Calculated properties

Task: estimate the a learned potential (on structures that it relaxed and DFT didn't) result for Li4Pt5O12 (No. 15) (ion: Li, by: interstitial, directions: 1).
Answer: ML-potential diffusion barrier for interstitial lithium along the most favourable path 0.23 eV

Q: What does GGA-PBE give for Nb5Rh2Pt (No. 25)?
A: The formation energy is -0.38 eV per atom.

Task: estimate the HSE result for YNbO4 (I41/amd).
Answer: calculated VBM–CBM gap 5.69 eV
When YNbO4 (monoclinic fergusonite, C2/c) is measured, the band gap is 4.56 eV (powder, 300 K, diffuse reflectance).

Task: estimate the r²SCAN result for Sc2Rh5ZnB2 (No. 123).
Answer: ρ_calc 8.33 g/cm^3, decomposition energy ΔE_d (compound minus competing phases) 104 meV per atom, crystal binding energy relative to isolated atoms 5.58 eV per atom and electronic density of states at the Fermi level N(E_F) 0.35 per eV per atom

Task: estimate the r²SCAN result for V5NiGa2 (No. 115).
Answer: cell volume per atom 13.0 Å3/atom

Q: What does DD-r²SCANH with spin-orbit coupling give for lithium aluminum selenide (LiAlSe2) (No. 122)?
A: The calculated VBM–CBM gap is 4.61 eV.
Experiment gives LiAlSe2 (Pna21) a band gap of 3.6 eV (powder, optical band gap).

Task: estimate the GGA-PBE result for U2BiH2 (No. 139).
Answer: calculated VBM–CBM gap 0.00 eV

Q: What does r²SCAN give for In2O(PO4) (No. 2)?
A: The total magnetic moment per atom is 0.00 Bohr magnetons per atom.

Task: estimate the r²SCAN result for CsTiBr3 (No. 194).
Answer: ρ_calc 4.26 g/cm^3, decomposition energy ΔE_d (compound minus competing phases) -50 meV per atom and crystal binding energy relative to isolated atoms 3.58 eV per atom

Task: estimate the r²SCAN result for Ca2BN2 (No. 12).
Answer: cell volume per atom 14.7 Å3/atom

Task: estimate the r²SCAN result for AgCr2O4(SO4)2 (P-1).
Answer: cell volume per atom 14.0 Å3/atom

Q: What does r²SCAN with spin-orbit coupling in second variation give for Li2FeInO4 (No. 119)?
A: The orbital contribution μ_L to the moment of the most magnetic atom in r²SCAN is 0.017 Bohr magnetons.

Q: What does r²SCAN give for NbW3B4 (P4/mmm)?
A: The shear modulus is 182 GPa and the tensile modulus is 453 GPa.

Task: estimate the r²SCAN result for germylsodium (NaGeH3) (No. 160).
Answer: ρ_calc 2.18 g/cm^3 and crystal binding energy relative to isolated atoms 2.45 eV per atom

Q: What does GGA-PBEsol give for CoV4Te4 (No. 87)?
A: The ρ_calc is 7.53 g/cm^3 and the electronic density of states at the Fermi level N(E_F) is 0.89 per eV per atom.

Task: estimate the GGA-PBE result for KBeAs (No. 194).
Answer: formation energy -0.40 eV per atom